Calculated properties

* Ta4ZrNbW2Co4 in Amm2, -0.75% biaxial strain in the (001) plane: GGA-PBEsol (remark: without LO-TO splitting) highest optical phonon frequency at Γ 344 cm-1
* Cd7ZnS8 in P3m1: r²SCAN (remark: without LO-TO splitting) highest optical phonon frequency at Γ 323 cm-1
* Ba<sub>2</sub>GaNbO<sub>6</sub> in Fm-3m: GGA-PBEsol (remark: without LO-TO splitting) highest optical phonon frequency at Γ 767 cm-1
* Ba4CuZn in P4/mmm: r²SCAN (remark: without LO-TO splitting) highest optical phonon frequency at Γ 108 cm-1
* Hg<sub>3</sub>NCl<sub>3</sub> in Pm: SOGGA (remark: doubtful; without LO-TO splitting) highest optical phonon frequency at Γ 556 cm-1
* 1T-niobium diselenide, pressurized to 2 GPa: r²SCAN+D3(BJ) (remark: without LO-TO splitting) highest optical phonon frequency at Γ 318 cm-1
* Ga2Al5Sb7 in R3m: GGA-PBEsol (remark: without LO-TO splitting) highest optical phonon frequency at Γ 326 cm-1
* GeGaAsS in P3m1: PET-OMAD-S+D3(BJ) (machine-learned potential) (remark: without LO-TO splitting) highest optical phonon frequency at Γ 330 cm-1
* PtPb<sub>2</sub> in Fm-3m: MACE-MPA-0 (machine-learned potential) (remark: without LO-TO splitting) highest optical phonon frequency at Γ 88 cm-1
* MgHgZn2S4 in P3m1: r²SCAN (remark: without LO-TO splitting) highest optical phonon frequency at Γ 386 cm-1
* KS<sub>8</sub> in I4/mmm: LDA (remark: without LO-TO splitting) highest optical phonon frequency at Γ 682 cm-1
* LaNiGe<sub>2</sub> in R-3m: PET-OMat-S (machine-learned potential) (remark: without LO-TO splitting) highest optical phonon frequency at Γ 215 cm-1
* InB<sub>4</sub>P<sub>2</sub>Sb<sub>3</sub> in R3m, pressurized to 4 GPa: r²SCAN (remark: without LO-TO splitting) highest optical phonon frequency at Γ 748 cm-1
* wurtzite ZnO in P63mc, -1.2% biaxial strain in the (10-10) plane: LDA (remark: without LO-TO splitting) highest optical phonon frequency at Γ 558 cm-1; vs experimental value: unstrained ZnO (P63mc): highest zone-centre phonon 551.7 cm⁻¹ (single crystal, 10 K, inelastic neutron scattering)
* BeAg2SiTe4 in I-4, tetragonal: PET-OMat-S (machine-learned potential) (remark: without LO-TO splitting) highest optical phonon frequency at Γ 426 cm-1
* Cu<sub>4</sub>Zn<sub>2</sub>SiGeS<sub>8</sub> in Pm: r²SCAN (remark: without LO-TO splitting) highest optical phonon frequency at Γ 504 cm-1
* NiAgCu<sub>3</sub> in Imm2: GGA-PBEsol (remark: without LO-TO splitting) highest optical phonon frequency at Γ 258 cm-1
* W8Hg in I4/mmm: CHGNet 0.3.0 (machine-learned potential) (remark: without LO-TO splitting) highest optical phonon frequency at Γ 170 cm-1
* VCrNi<sub>8</sub> in P4/m, +2.4% biaxial strain in (001), no Poisson relaxation: GGA-PBEsol (remark: without LO-TO splitting) highest optical phonon frequency at Γ 254 cm-1
* Mg<sub>3</sub>Y<sub>2</sub>Lu in P4/mmm: r²SCAN (remark: without LO-TO splitting) highest optical phonon frequency at Γ 230 cm-1
* PdCu2Sn4 in R-3m: GGA-PBEsol (remark: without LO-TO splitting) highest optical phonon frequency at Γ 198 cm-1
* CoPt<sub>3</sub> in Pm-3m, (001) in-plane biaxial strain of -1.5%: HSE (remark: without LO-TO splitting) highest optical phonon frequency at Γ 214 cm-1
* ordered Cs<sub>0.5</sub>Rb<sub>0.5</sub>Se in Pmc2<sub>1</sub>: PET-OMAD-S+D3(BJ) (machine-learned potential) (remark: without LO-TO splitting) highest optical phonon frequency at Γ 254 cm-1
* Ba<sub>2</sub>CrSbO<sub>6</sub> in C2/m, in the unit cell of Sr<sub>2</sub>CrSbO<sub>6</sub>: GGA-PBEsol (remark: without LO-TO splitting) highest optical phonon frequency at Γ 807 cm-1
* AgCu2PS4 in Pmn21, +0.8% uniaxial strain along [010]: GGA-PBEsol (remark: without LO-TO splitting) highest optical phonon frequency at Γ 491 cm-1
* α-carbon monoxide, pressurized to 0.5 GPa: PET-OMat-S+D3(BJ) (machine-learned potential) (remark: without LO-TO splitting) highest optical phonon frequency at Γ 2136 cm-1; vs experimental value: CO (P213) at ambient pressure: highest zone-centre phonon 2139 cm⁻¹ (Raman scattering)
* Fe<sub>2</sub>CoSn<sub>3</sub> in Cmmm: SevenNet-0 (machine-learned potential) (remark: without LO-TO splitting) highest optical phonon frequency at Γ 245 cm-1
* Fe<sub>2</sub>CoPtNi<sub>2</sub> in P4mm, (110) in-plane biaxial strain of -0.8%: r²SCAN (remark: without LO-TO splitting) highest optical phonon frequency at Γ 288 cm-1
* Ba<sub>4</sub>P<sub>2</sub>O in Cmce, +1% biaxial strain in (001), no Poisson relaxation: GGA-PBEsol (remark: without LO-TO splitting) highest optical phonon frequency at Γ 376 cm-1
* ZrAs<sub>2</sub>O<sub>6</sub>F<sub>2</sub> in P-3m1: rVV10 (remark: without LO-TO splitting) highest optical phonon frequency at Γ 951 cm-1
* CsLaTl<sub>2</sub>I<sub>6</sub> in R3: SevenNet-0 (machine-learned potential) (remark: without LO-TO splitting) highest optical phonon frequency at Γ 109 cm-1
* InAlB<sub>2</sub>N<sub>4</sub> in I-42m: r²SCAN (remark: without LO-TO splitting) highest optical phonon frequency at Γ 903 cm-1